Simulation summary

tetragonal Au5AgCd2 (I4/mmm, No. 139) by PET-OMAD-S (machine-learned potential) → bulk modulus B 127 GPa
rhombohedral GaIn4P3As2 (R3m, No. 160) by GFN1-xTB (tight binding) → bulk modulus B 63 GPa
hexagonal AlYAg (P63/mmc, No. 194) by MACE-MPA-0 (machine-learned potential) → bulk modulus B 61 GPa
rhombohedral Al6BAs7 (R3m, No. 160) by PET-MAD-S 1.6 (machine-learned potential) → bulk modulus B 73 GPa
orthorhombic GaIn3Fe2Mn2 (Fmmm, No. 69) by GGA-PBEsol (remark: not the ground state) → bulk modulus B 96 GPa
orthorhombic InAuRhY (Pmmm, No. 47) by GGA-PBEsol → bulk modulus B 121 GPa
monoclinic MgSiO3 (P21/m, No. 11) by rVV10 → bulk modulus B 73 GPa [measured: MgSiO3 (orthorhombic perovskite (Pbnm), Pnma): bulk modulus 253 GPa (300 K, Brillouin light scattering)]
trigonal Hg5ZnS2Te4 (P3m1, No. 156) by MACE-MPA-0 (machine-learned potential) → bulk modulus B 38 GPa